{"formula": "Ni₃In₂Bi₂", "sg": "C2/m", "case": "(110) surface, slab thickness = 11.9 Å", "xc": "r²SCAN", "calculated band gap Eg [eV]": 0.00}
{"formula": "vacancy-ordered double perovskite Rb2SnBr6", "case": "K atom occupying a Rb lattice site, substitution level 1/8", "xc": "HSE06", "remark": "doubtful", "calculated maximum gap around the Fermi energy [eV]": 2.367}
{"formula": "W₂AlSi₃", "sg": "P4mm", "case": "Ge incorporated on the Si sublattice (Ge(Si)) (next to 4 Al, 1 Si and 5 W), substitution level 1/12", "xc": "PET-MAD-S 1.6 (machine-learned potential)", "energy of substitution [eV]": 0.63}
{"formula": "TiNbC₂", "sg": "P4/mmm", "xc": "GGA-PBEsol", "density of states within about 0.4 eV of the Fermi energy [states/eV per atom]": 0.314}
{"formula": "InGaSe₂", "sg": "R3m", "case": "two-dimensional structure, 1 layer thick", "xc": "PET-OMAD-S+D3(BJ) (machine-learned potential)", "cleavage energy Ecl [J m⁻²]": 0.49}
{"formula": "CoPd", "sg": "P6̄m2", "case": "(112̄0) surface, slab thickness = 5.3 Å", "xc": "GGA-PBEsol", "magnetic moment [μ_B/atom]": 1.11}
{"formula": "CdZnS₂", "sg": "P6₃mc", "case": "neutral Cd on the Zn site (Cd(Zn)), 32-atom cell, μi = μi(pure element)", "xc": "GGA-PBE", "defect formation enthalpy ΔHf [eV]": 0.27}
{"formula": "ZrSe₂", "sg": "Pca2₁", "case": "(100) surface, slab thickness = 6.7 Å", "experimental value": "ZrSe2 (P-3m1): ionisation energy = 6.12 eV (single crystal, (001) face, photoemission)", "xc": "GGA-PBEsol", "E_vac − E_VBM [eV]": 4.14}
{"formula": "IrCu₄Al₅", "sg": "P4/m", "case": "neutral vacant Cu site (Va(Cu)), 30-atom cell, μi = μi(pure element)", "xc": "PET-MAD-S 1.6 (machine-learned potential)", "defect formation enthalpy ΔHf [eV]": 0.08}
{"formula": "ZrSc₇N₈", "sg": "Fm3̄m", "xc": "MACE-MPA-0 (machine-learned potential)", "ΔHf [eV/atom]": -1.97}
{"formula": "L10 PtZn", "experimental value": "a = 2.864, c = 3.51 Å (diffraction)", "xc": "GGA-PBE", "unit cell dimension a [Å]": 2.875, "cell length c [Å]": 3.538, "density [g/cm³]": 14.79, "⟨dNN⟩ [Å]": 2.695, "shortest interatomic contact [Å]": 2.695}
{"formula": "Li₃Ag", "sg": "Fm3̄m", "xc": "GGA-PBEsol", "bulk modulus B0 [GPa]": 28}